Simulation summary

WC-type VN (P-6m2, #187) was studied in r2SCAN, where its density equals 6.35 g cm⁻³, its formation energy with respect to competing phases equals -187 meV per atom, its atomization energy per atom equals 6.07 eV atom⁻¹ and its DOS at E_F equals 0.10 per eV per atom. Measurements on VN (Fm-3m) find a cohesive energy of 293 kcal/mol. Measurements on VN (cubic, Fm-3m) find a density of 6.04 g/cm³.
Sr3YFe4O12 (Amm2) was studied in r2SCAN+U, where its magnetic moment equals 0.36 Bohr magnetons per atom.
Pt2TeCl4 (Pm) was studied in rev-vdW-DF2, where its calculated energy band gap equals 0.99 eV.
Within r2SCAN, Hf7 P1 Ti2 (Cmcm, #63) (spin polarisation off) is found to have a density of 11.34 g cm⁻³, an atomization energy per atom of 6.01 eV atom⁻¹ and a DOS at E_F of 1.169 per eV per atom.
Within G0W0@r2SCAN, F1 K1 (Fm-3m, #225) (start: r²SCAN) is found to have a smallest direct energy gap from single-shot GW with r²SCAN orbitals and eigenvalues of 10.63 eV and an E_g,dir − E_g (G0W0 on r2SCAN) of 0.00 eV. Experimentally, it has a band gap of 10.8 eV.
Fe1 O5 Y2 (C2, #5) was studied in r2SCAN+U, where its calculated energy band gap equals 0.57 eV.
Sr2VO(PO4)2 (Cc) was studied in r2SCAN+U, where its formation enthalpy equals -3.00 eV atom⁻¹.
Within r2SCAN, Au1 Ni1 Sb2 (P-3m1, #164) is found to have a formation enthalpy of -0.14 eV atom⁻¹.
Within PET-MAD, by heating in classical dynamics, Ca1 N2 Ti1 (P2/c, #13) (temperature: 800) is found to have a first structural phase transition temperature (change in average-structure symmetry, MD with a universal MLIP) of 275 K.
F4 Na5 O2 Sc1 (P-3m1, #164) was studied in HSE06, where its calculated lowest direct bandgap equals 6.11 eV.
Within a learned potential, on a structure that the potential relaxed and DFT didn't, C2 Ca1 Li2 O6 (R-3, #148) is found to have a mean atomic volume of the structure optimised with a machine-learned potential and not with DFT of 10.55 Å3/atom, a MLIP formation energy (MLIP-relaxed structure, no DFT relaxation) of -2.274 eV atom⁻¹ and a ΔE_MLIP vs. competing phases (MLIP-relaxed, not DFT-relaxed) of 40 meV per atom.
Within r2SCAN+U, CrNbCl2F4 (C2/c) is found to have a density of 2.70 g cm⁻³ and a formation energy with respect to competing phases of 66 meV per atom.
Within r2SCAN, F3 Pd1 (R-3c, #167) is found to have a maximum local magnetic moment of 0.68 μB, a saturation magnetization of 0.23 T, a magnitude of the spin polarisation P at the Fermi energy of 100 % and an E(lowest non-FM order) − E(FM) of 12 meV per magnetic atom. Measurements on F3 Pd1 (phase not stated) find a saturation moment per atom of 0.225 μB (4.2 K). Measurements on F3 Pd1 (R-3) find an ordered moment of 1.75 μB (powder, for Pd, neutron diffraction).
Within PBE, As2 K2 Ni1 (Cmcm, #63) is found to have a density of 3.49 g cm⁻³, a formation energy with respect to competing phases of -22 meV per atom and an atomization energy per atom of 2.91 eV atom⁻¹.
Bi1 Cu1 Nd1 O4 (I4mm, #107) was studied in vdW-DF3-opt2, where its average volume per atom equals 13.9 Å3/atom.
Nb1 Se1 Te1 (Pmma, #51) was studied in r2SCAN+D4, where its average volume per atom equals 24.8 Å3/atom.
Within PBE, WRe2B (Cmcm) is found to have a formation enthalpy of -0.23 eV atom⁻¹.
Within r2SCAN, F5 V2 (C2/c, #15) is found to have an average volume per atom of 12.4 Å3/atom.
Li2 O7 Sr1 Ta2 (Cmcm, #63) was studied in r2SCAN, where its density equals 6.78 g cm⁻³, its formation energy with respect to competing phases equals -4 meV per atom and its atomization energy per atom equals 6.45 eV atom⁻¹.
rutile MgF2 (P42/mnm) was studied in r2SCAN, where its formation enthalpy equals -3.83 eV atom⁻¹. When MgF2 (P42/mnm) is measured, the formation enthalpy is -1124 kJ/mol (298 K, fluorine bomb calorimetry).
Within r2SCAN, Co1 H4 Li5 Mn2 P2 (Fmmm, #69) is found to have a density of 2.70 g cm⁻³, a formation energy with respect to competing phases of 129 meV per atom, an atomization energy per atom of 2.95 eV atom⁻¹ and a DOS at E_F of 0.06 per eV per atom.
Within r2SCAN+D4, HgIBr (P21/m) is found to have a density of 6.08 g cm⁻³.
Within HSE06, Cr1 Fe3 O6 (Pc, #7) is found to have a formation enthalpy of -1.90 eV atom⁻¹.
Al3 Bi4 I13 (Cm, #8) was studied in r2SCAN+D4, where its density equals 4.88 g cm⁻³ and its formation energy with respect to competing phases equals 36 meV per atom.